Task: estimate the DFT (PBEsol) result for AgAu2PdIn2 [P3m1].
Answer: atomic volume 17.7 Å³/atom

Q: What does WC give for CaPbTe2 [P4/mmm]?
A: The atomic volume is 32.6 Å³/atom.

Task: estimate the DFT (PBEsol) result for Mo4Ru5Al [P4/mmm].
Answer: atomic volume 14.1 Å³/atom

Task: estimate the DFT (r2SCAN) result for epsilon1-Cu3Ge [Pmmn] (+2% biaxial strain in the (001) plane).
Answer: atomic volume 12.6 Å³/atom

Task: estimate the PET-OMat-S (machine-learned potential) result for NbW4V5 [P4/mmm].
Answer: atomic volume 14.9 Å³/atom

Task: estimate the optPBE-vdW result for NbW3Se8 [Pmm2].
Answer: atomic volume 22.0 Å³/atom

Q: What does EAM (force field) give for Ti3Cu4 [I4/mmm]?
A: The atomic volume is 14.4 Å³/atom.
Measurements on it find a volume of 13.86 Å³/atom (diffraction).

Q: What does DFT (r2SCAN) give for GaAl2B2Sb5 [R3m] (at a pressure of 2 GPa)?
A: The atomic volume is 24.1 Å³/atom.

Task: estimate the r2SCAN+D3(BJ) result for C7H11NO4 [P21] (at a pressure of 4 GPa).
Answer: atomic volume 6.8 Å³/atom
Experimentally, C7H11NO4 (P21) at ambient pressure has a volume of 8.09 Å³/atom (100 K, diffraction).

Task: estimate the DFT (r2SCAN) result for N-diniobium pentoxide (-3.6% (001) biaxial strain) (remark: doubtful: the cell isn't fully relaxed).
Answer: atomic volume 13.3 Å³/atom
Experiment gives unstrained Nb2O5 (C2/c) a volume of 11.91 Å³/atom (diffraction).

Q: What does DFT (PBEsol) give for Al6N2P3As [P3m1] (at a pressure of 2 GPa)?
A: The atomic volume is 16.9 Å³/atom.

Task: estimate the MACE-MPA-0 (machine-learned potential) result for ZnAl2GeO6 [P4/mmm].
Answer: atomic volume 11.1 Å³/atom

Task: estimate the DFT (r2SCAN) result for CoFePtNi [P4mm].
Answer: atomic volume 12.5 Å³/atom

Task: estimate the rigid-ion Morse (force field) result for MnAl2SnO6 [R3].
Answer: atomic volume 10.0 Å³/atom

Q: What does DFT (PBEsol) give for PbCa3O4 [Pm-3m]?
A: The atomic volume is 14.7 Å³/atom.

Q: What does hybrid DFT (HSE06) give for CsPbBr3 [Cmcm] (-1% uniaxial strain along [100])?
A: The atomic volume is 39.7 Å³/atom.
In the lab, unstrained CsPbBr3 (Pnma) shows a volume of 39.83 Å³/atom (diffraction).

Task: estimate the MS2 result for cubic perovskite strontium metasilicate.
Answer: atomic volume 9.9 Å³/atom
As measured, SrSiO3 (C2/c) has a volume of 14.87 Å³/atom (293 K, diffraction).

Task: estimate the HISS result for Mn4Pd8MgZnBi2 [C2/m].
Answer: atomic volume 16.7 Å³/atom

Q: What does DFT (PBEsol) give for In2Ga3Al3Sb8 [P3m1]?
A: The atomic volume is 30.3 Å³/atom.

Q: What does DFT (PBEsol) give for NiAg2Mn2O6 [R-3] (remark: not the ground state)?
A: The atomic volume is 11.1 Å³/atom.

Q: What does PET-MAD-S 1.6 (machine-learned potential) give for Nb3B4 [Immm]?
A: The atomic volume is 10.5 Å³/atom.
Experimentally, it has a volume of 10.97 Å³/atom (diffraction).

Task: estimate the DFT (PBEsol) result for CsNa2P [Fm-3m].
Answer: atomic volume 26.5 Å³/atom

Task: estimate the rSCAN result for Co3Ni [P-6m2] (+0.5% (0001) biaxial strain).
Answer: atomic volume 10.6 Å³/atom

Q: What does PET-OMAD-S (machine-learned potential) give for ZnTe [P63mc] (started as P63mc (form 1))?
A: The atomic volume is 28.0 Å³/atom.
As measured, ZnTe (F-43m) has a volume of 28.22 Å³/atom (diffraction).

Q: What does bond-order (force field) give for CdZnTe2 [Pna21]?
A: The atomic volume is 30.5 Å³/atom.

Task: estimate the DFT (r2SCAN) result for Cu2B2S2TeSe [C2].
Answer: atomic volume 16.5 Å³/atom

Q: What does CHGNet 0.3.0 (machine-learned potential) give for CoNi5O8 [F-43m] (+1% (111) biaxial strain)?
A: The atomic volume is 10.3 Å³/atom.

Task: estimate the hybrid DFT (HSE06) result for scheelite-type ScVO4 [I41/a] (+1% biaxial strain in the (001) plane).
Answer: atomic volume 10.5 Å³/atom
In experiments on unstrained ScVO4 (I41/amd), the volume is 11.72 Å³/atom (diffraction).

Q: What does HSE12s give for Ba2ZnMoO6 [Fm-3m]?
A: The atomic volume is 13.1 Å³/atom.

Q: What does DFT (PBEsol) give for Ba4Zr3TiO12 [P4/mmm] (at a pressure of 2 GPa)?
A: The atomic volume is 14.0 Å³/atom.

Q: What does MEAM (force field) give for MoPd8 [I4/mmm] (+1.5% biaxial strain in the (001) plane)?
A: The atomic volume is 14.9 Å³/atom.

Q: What does hybrid DFT (HSE06) give for K2HfHF5 [Amm2] (at a pressure of 16 GPa)?
A: The atomic volume is 11.3 Å³/atom.